{"formula": "CaCd2Ge2", "sg": "I4/mmm", "xc": "DFT-r2SCAN", "volume [Å³/atom]": 22.9}
{"formula": "sodium lithium arsenide Na₂LiAs", "sg": "P6₃/mmc", "xc": "DFT-r2SCAN", "volume [Å³/atom]": 21.5}
{"formula": "NaNbMoO6", "sg": "P1", "xc": "DFT-r2SCAN", "volume [Å³/atom]": 12.9}
{"formula": "palladium phosphide sulfide", "sg": "Pbcn", "xc": "DFT-r2SCAN", "volume [Å³/atom]": 18.7}
{"formula": "bismuth tantalum fluoride BiTaF₆", "sg": "C2/m", "xc": "r2SCAN+rVV10", "volume [Å³/atom]": 15.9}
{"formula": "Mg5Pd4As3", "sg": "P-43m", "xc": "DFT-r2SCAN", "volume [Å³/atom]": 18.8}
{"formula": "NbInOF₄", "sg": "P2₁/c", "xc": "r2SCAN+rVV10", "volume [Å³/atom]": 15.8}
{"formula": "lithium beryllium phosphide LiBeP", "sg": "P4/nmm", "experimental value": "volume 13.15 Å³/atom (diffraction)", "xc": "r2SCAN+rVV10", "volume [Å³/atom]": 13.3}
{"formula": "Rb₄P₂₁I", "sg": "Cmcm", "experimental value": "volume 27.29 Å³/atom (diffraction)", "xc": "r2SCAN+rVV10", "volume [Å³/atom]": 27.4}
{"formula": "TlOH·H₂O", "sg": "Pc", "xc": "vdW-DF2", "volume [Å³/atom]": 13.1}
{"formula": "intermetallic Ti₂VAu", "sg": "P4₂/mmc", "xc": "DFT (LDA)", "volume [Å³/atom]": 14.8}
{"formula": "SrO", "sg": "P63/mmc", "experimental value": "SrO (Fm-3m): volume 17.01 Å³/atom (diffraction)", "xc": "DFT-HSE06", "volume [Å³/atom]": 20.2}
{"formula": "Lu₂SiCl₂", "sg": "R3̄m", "xc": "r2SCAN+rVV10", "volume [Å³/atom]": 24.4}
{"formula": "intermetallic LuYAu₂", "sg": "Fm3̄m", "xc": "DFT-r2SCAN", "volume [Å³/atom]": 22.3}
{"formula": "half-Heusler MgPtSb", "sg": "F-43m", "xc": "DFT-PBEsol", "volume [Å³/atom]": 20.6}
{"formula": "Ge₂₃Si₄", "sg": "Fd3̄m", "xc": "r2SCAN+rVV10", "volume [Å³/atom]": 22.1}
{"formula": "Tl₃PTeSe₂", "sg": "Cm", "xc": "r2SCAN+rVV10", "volume [Å³/atom]": 29.2}
{"formula": "YAl3O6", "sg": "C2/m", "xc": "DFT-r2SCAN", "volume [Å³/atom]": 10.9}
{"formula": "defect stannite zinc gallium selenide", "xc": "DFT-r2SCAN", "volume [Å³/atom]": 24.0}
{"formula": "ZrSCl₆", "sg": "P1̄", "xc": "r2SCAN+rVV10", "volume [Å³/atom]": 27.8}
{"formula": "RbSn2Sb2", "sg": "R-3m", "xc": "r2SCAN+rVV10", "volume [Å³/atom]": 34.4}
{"formula": "intermetallic Mg₉NiCu₈Sn₉", "sg": "I4̄m2", "xc": "DFT-r2SCAN", "volume [Å³/atom]": 19.6}
{"formula": "HgMoO4", "sg": "I41/amd", "experimental value": "HgMoO4 (C2/c): volume 13.58 Å³/atom (diffraction)", "xc": "r2SCAN+D4", "volume [Å³/atom]": 14.8}
{"formula": "lithium beryllium phosphide Li₄BeP₂", "sg": "R3m", "xc": "DFT-HSE06", "volume [Å³/atom]": 12.9}
{"formula": "In(SH)S", "sg": "Pmn21", "xc": "DFT-r2SCAN", "volume [Å³/atom]": 18.4}
{"formula": "sodium trifluoroberyllate", "sg": "P1̄", "xc": "r2SCAN+rVV10", "volume [Å³/atom]": 11.6}
{"formula": "divanadium hydride", "sg": "P4₂/nnm", "xc": "DFT-r2SCAN", "volume [Å³/atom]": 9.7}
{"formula": "CsBrF", "sg": "I4/mmm", "xc": "DFT-r2SCAN", "volume [Å³/atom]": 30.9}
{"formula": "Ba4Ti5P2O9", "sg": "P4/mmm", "xc": "DFT-r2SCAN", "volume [Å³/atom]": 15.0}
{"formula": "intermetallic NbMnRh₆", "sg": "Fm3̄m", "xc": "DFT-PBE", "volume [Å³/atom]": 14.3}
{"formula": "strontium lead selenide SrPb₂Se₃", "sg": "P3̄m1", "xc": "r2SCAN+rVV10", "volume [Å³/atom]": 29.6}
{"formula": "cesium barium cerium oxide Cs₂BaCeO₄", "sg": "C2/m", "xc": "DFT-r2SCAN", "volume [Å³/atom]": 21.4}